DFT results

Compound, Space group, Case, Functional, Remark, Result, lab value
MoTe2, -, "As_Te in a sheet, As doping level: 7.14%", DFT (PBE), "doubtful: the moment doesn't fit the electron count, so bands are partly filled on this k-mesh", theoretical widest gap near the Fermi level 1.001 eV; theoretical gap between filled and empty levels 0.000 eV, -
GaTeCl, -, "Sn_Ga in a sheet, 1-in-12 replacement", AM05, -, theoretical widest gap near the Fermi level 1.153 eV; theoretical gap between filled and empty levels 0.256 eV, -
trigonal W2S3Te, P-3m1, -, PBE+D3(BJ), -, theoretical widest gap near the Fermi level 0.296 eV; theoretical gap between filled and empty levels 0.296 eV, -
triclinic Pb3SnTi2O9, P1, "Va_Pb[0] (3-fold site), 45 atoms/cell", HSEsol, -, theoretical widest gap near the Fermi level 2.299 eV; theoretical gap between filled and empty levels 1.407 eV, -
orthorhombic Na4Cl3Br, Immm, at a (100) biaxial strain of -0.75%, HSE06 hybrid DFT, -, theoretical widest gap near the Fermi level 6.055 eV; theoretical gap between filled and empty levels 6.055 eV, -
orthorhombic SnSiO4, Cmmm, "Cl_O (4-fold site), 1-in-16 replacement", r2SCAN+rVV10, -, theoretical widest gap near the Fermi level 1.359 eV; theoretical gap between filled and empty levels 0.000 eV, -
Cd2SSe, P3m1, -, DFT-LDA, -, theoretical widest gap near the Fermi level 0.487 eV; theoretical gap between filled and empty levels 0.487 eV, -
orthorhombic CdSe, Cmc2_1, at a (11-20) biaxial strain of -0.8%, DFT (PBEsol), -, theoretical widest gap near the Fermi level 0.538 eV; theoretical gap between filled and empty levels 0.538 eV, unstrained CdSe (P63mc): band gap = 1.74 eV (300 K)
spinel Zr3N4, -, -, HSEsol, -, theoretical widest gap near the Fermi level 1.546 eV; theoretical gap between filled and empty levels 1.546 eV, Zr3N4 (phase not stated): band gap = 2.2 eV (approximate value)
tetragonal CdInGaSe4, I-4, "Sn_Ga, 1-in-5 replacement", r2SCAN meta-GGA, "doubtful: the moment doesn't fit the electron count, so bands are partly filled on this k-mesh", theoretical widest gap near the Fermi level 1.109 eV; theoretical gap between filled and empty levels 0.000 eV, -
half-Heusler YPtSb, -, -, r2SCAN meta-GGA, -, theoretical widest gap near the Fermi level 0.456 eV; theoretical gap between filled and empty levels 0.456 eV, band gap = 0.16 eV (high-temperature resistivity)
ferroelectric orthorhombic HfO2, -, "N_O (3-fold site), N doping level: 6.25%", HSE06@PBE, -, theoretical widest gap near the Fermi level 2.917 eV; theoretical gap between filled and empty levels 2.625 eV; net spin moment of the cell 1 μB; largest spin moment on one atom 0.262 μB, undoped HfO2 (phase not stated): band gap = 5.65 eV (indirect)